First-principles data

Task: estimate the r²SCAN result for RbBiS2 in C2/c.
Answer: calculated Eg^dir 2.15 eV

Task: estimate the r²SCAN result for O6Sr2TeZn in C2/m, monoclinic.
Answer: calculated Eg^dir 2.42 eV
When it is measured, the band gap is 4.14 eV (powder, 298 K, diffuse reflectance).

Task: estimate the HSE06 result for LiNO3·H2O in Imm2, orthorhombic.
Answer: calculated Eg^dir 5.13 eV

Q: What does HSE06 give for cubic antiperovskite Ba3BiN?
A: The calculated Eg^dir is 0.51 eV.

Q: What does r2SCAN+rVV10 give for CsHO in Cmc21, orthorhombic?
A: The calculated Eg^dir is 4.46 eV.

Task: estimate the HSE06 result for Al7Mg5N18ScSi5 in P1, triclinic.
Answer: calculated Eg^dir 5.22 eV

Task: estimate the HSE06 result for BK2O5V in Pm, monoclinic.
Answer: calculated Eg^dir 3.17 eV

Q: What does HSE06 give for YCd2SbO6 in R3?
A: The calculated Eg^dir is 3.43 eV, the ρ is 6.62 g cm⁻³ and the ΔE vs. competing phases is 22 meV/atom.